{"formula": "MoRu5", "sg": "Cm", "xc": "DFT (r2SCAN)", "DOS near EF (about ±0.2 eV) [states/eV per atom]": 0.837}
{"formula": "NiFe", "sg": "Pm3̄m", "xc": "revPBE", "DOS near EF (about ±0.2 eV) [states/eV per atom]": 1.622, "mean Fermi velocity ⟨vF⟩ [10⁵ m/s]": 2.657, "spin polarisation of the electronic states near the Fermi level [%]": -80.46, "highest spin moment of any atom [μB]": 2.943, "total energy with respect to the P4/mmm structure [meV/atom]": 128.7, "experiment": "Fe0.5Ni0.5 (alloy, Fm-3m): ordered moment = 2.6 μB (for Fe, neutron diffraction and magnetometry)"}
{"formula": "SbNi₂AlO₆", "sg": "R3", "xc": "DFT-PBE", "computed direct gap Eg,dir [eV]": 0.929}
{"formula": "CdZnS₂", "sg": "P4̄m2", "case": "(001) plane strained biaxially by -1.5%", "xc": "DFT-PBE", "volume [Å3/atom]": 22.7}
{"formula": "ZrTaSiSn", "sg": "Pmmm", "case": "at 12 GPa", "xc": "DFT-PBE", "volume [Å3/atom]": 17.8}
{"formula": "thortveitite-type Mg2As2O7", "sg": "C2/m", "case": "+2% uniaxial strain along [100], other dimensions held", "xc": "HSE06@PBE", "computed VBM–CBM gap [eV]": 4.84}
{"formula": "LaPdRuSn₂", "sg": "I4̄m2", "case": "+1.6% [001] uniaxial strain", "xc": "DFT-PBE", "mean ε_trans [%]": -0.650}
{"formula": "Y2Sc3AlN6", "sg": "Cm", "xc": "PET-OMAD-S (machine-learned potential)", "lowest Γ-point phonon frequency excluding acoustic modes (imaginary reported as negative) [cm-1]": 76.75}
{"formula": "Sb₂STe₂", "case": "2D sheet, under an in-plane biaxial strain of -2.4%", "xc": "DFT (r2SCAN)", "total energy per atom referenced to zero strain [meV/atom]": 5.779, "average in-plane stress (tensile positive) [N/m]": -1.242}
{"formula": "BaNiAuGa₂", "sg": "P4/nmm", "xc": "DFT-PBE", "highest spin moment of any atom [μB]": 0.000}
{"formula": "antifluorite lithium telluride", "xc": "DFT (LDA)", "effective mass of electrons [m₀]": 0.36}
{"formula": "C15 MgZn₂", "case": "(001) plane strained biaxially by -1%", "xc": "DFT (r2SCAN)", "volume [Å3/atom]": 15.8, "experiment": "unstrained MgZn2 (P63/mmc): volume = 16.23 Å³/atom (diffraction)"}
{"formula": "La₃YO₆", "sg": "R3̄", "case": "biaxially strained by -3% in the (0001) plane, cell otherwise fixed", "xc": "DFT (LDA)", "computed direct gap Eg,dir [eV]": 3.897}
{"formula": "Nb₄CNS₂", "sg": "P3̄m1", "case": "under +3.6% shear between [11̄00] and [0001]", "xc": "PET-OMAD-S (machine-learned potential)", "total energy per atom referenced to zero strain [meV/atom]": 6.639, "τ_shear [GPa]": 4.353}
{"formula": "PbSnCTe", "sg": "R3m", "xc": "rev-vdW-DF2", "volume [Å3/atom]": 25.0}
{"formula": "BaAl₂ZrO₆", "sg": "P2₁/m", "case": "at 6 gigapascals", "xc": "rigid-ion Morse (force field)", "volume [Å3/atom]": 12.5}